Simulation summary

Cs3Rb2AuSbP [R3m]; AM05; calculated minimum direct energy gap 1.202 eV
tetragonal ordered Mg₀.₂₅Zn₀.₅Hg₀.₂₅Se [No. 82]; GW (G₀W₀@HSE06); calculated minimum direct energy gap 2.297 eV
LiNaBi2Ti4O12 [Amm2]; DFT-HSE06; calculated minimum direct energy gap 4.035 eV
orthorhombic Ga₂BPAs₂ [No. 44], ε_biax = +1% in the (001) plane; GW (G₀W₀@r2SCAN); calculated minimum direct energy gap 1.323 eV
rhombohedral Al₆PAs₅ [No. 146], cell parameters taken from Ga₆PAs₅; DFT-HSE06; calculated minimum direct energy gap 2.676 eV; optical transition energy (median) 5.444 eV
InGa4PSb4 [I-4], on the lattice of InAl4PSb4; DFT-HSE06; calculated minimum direct energy gap 0.803 eV
rhombohedral Ta₂BaAs₂O₁₁ [No. 166], +3% shear, axes [1-100] and [11-20]; DFT-HSE06; calculated minimum direct energy gap 4.280 eV
trigonal ordered Cd₀.₇₅Zn₀.₂₅Se₀.₆₂₅Te₀.₃₇₅ [No. 156], +0.75% shear, axes [0001] and [1-100]; DFT-HSE06; calculated minimum direct energy gap 0.920 eV; energy relative to the unstrained structure -0.404 meV atom⁻¹; shear stress τ 0.108 GPa
post-perovskite MgGeO3 [Cmcm], +2% biaxial strain in the (100) plane; RS-DDH; calculated minimum direct energy gap 5.200 eV; optical transition energy (median) 13.26 eV [measured: unstrained MgGeO3 (Pbca): optical gap = 5.68 eV (polycrystal, 295 K, diffuse reflectance)]
CB4Cl6O [R3m], at 1 GPa; evGW0@PBEsol; calculated minimum direct energy gap 6.902 eV
Pb4SnSe3Te2 [I4mm]; DFT-HSE06; calculated minimum direct energy gap 0.660 eV
hexagonal CdMg₂BN₃ [No. 194]; B1WC; calculated minimum direct energy gap 0.787 eV